1. Bi5SbTe6 (P3m1): GFN1-xTB (tight binding) cell volume per atom 30.3 Å3/atom
2. chalcopyrite GaAgSe2, (001) biaxial strain, ε = -1.2%: CHGNet 0.3.0 (machine-learned potential) cell volume per atom 25.8 Å3/atom; vs measured: unstrained GaAgSe2 (I-42d): volume 24.26 Å³/atom (diffraction)
3. ordered KTa0.5Nb0.5O3 (Fm-3m): MACE-MPA-0+D3(BJ) (machine-learned potential) cell volume per atom 13.0 Å3/atom
4. SbAlPAs (Pmm2): PBEsol cell volume per atom 21.3 Å3/atom
5. ZrCl4 (P2/c), -4.5% [010] uniaxial strain: PBE+D3(BJ) cell volume per atom 26.9 Å3/atom; vs measured: unstrained ZrCl4 (P2/c): volume 27.82 Å³/atom (diffraction)
6. ordered Mg0.5Zn0.5O (P3m1), (10-10) biaxial strain, ε = -1%: r²SCAN cell volume per atom 9.4 Å3/atom
7. HfSiO4 (I41/amd), +3.6% uniaxial strain along [100]: PET-MAD-S 1.6 (machine-learned potential) cell volume per atom 11.1 Å3/atom; vs measured: unstrained HfSiO4 (I41/amd): volume 10.73 Å³/atom (diffraction)
8. Zr2HfO6 (P-3m1), at a pressure of 8 GPa: PBE cell volume per atom 10.8 Å3/atom
9. Li4TaRh3O8 (R-3m): PBEsol cell volume per atom 9.6 Å3/atom
10. BN (Fmm2): GFN1-xTB (tight binding) cell volume per atom 9.3 Å3/atom; vs measured: BN (F-43m): volume 5.91 Å³/atom (diffraction)
11. MgZnSn2O6 (R3): r²SCAN cell volume per atom 11.3 Å3/atom
12. ordered Mo0.5W0.5N (P-6m2): PBEsol cell volume per atom 10.0 Å3/atom